{"compound": "NiCoHfSi2", "space_group": "I-4m2, #119", "system": "-1.5% uniaxial deformation along [001]", "method": "PBE", "average lateral strain [%]": 0.566}
{"compound": "ordered Sc0.5In0.5N", "space_group": "P3m1, #156", "method": "MACE-MPA-0 (machine-learned potential)", "frequency of the lowest Γ-point optical mode (negative values denote imaginary frequencies) [cm-1]": 113.3}
{"compound": "B20 MnSi", "space_group": "P2_13, #198", "method": "PET-OMat-S (machine-learned potential)", "V/N [A^3/atom]": 11.6, "observed": "volume = 11.82 Å³/atom (diffraction)"}
{"compound": "CsMnI3", "space_group": "P63/mmc", "method": "r2SCANh", "net spin moment [μ_B/atom]": 0.00}
{"compound": "GaIn2P3", "space_group": "P3m1, #156", "system": "+1.5% uniaxial deformation along [0001]", "method": "GLLB-SC", "harmonic average of the effective mass of holes over crystal directions [m_0]": 0.200}
{"compound": "GeSi3C3Sn", "space_group": "Pm, #6", "method": "PET-OMat-S (machine-learned potential)", "bulk modulus [GPa]": 132}
{"compound": "Co6WTa", "space_group": "Fm-3m, #225", "method": "revTPSS", "remark": "doubtful: the average over energy may be far from the value at the Fermi level itself, and can even change the other way", "mean density of states in a window of roughly ±0.2 eV centred on EF [states/eV per atom]": 0.881}
{"compound": "ordered Cd0.5Zn0.5S", "space_group": "P3m1, #156", "system": "+1.5% uniaxial deformation along [1-100], cell otherwise fixed", "method": "HSE06@PBE", "calculated Eg (direct) [eV]": 2.216}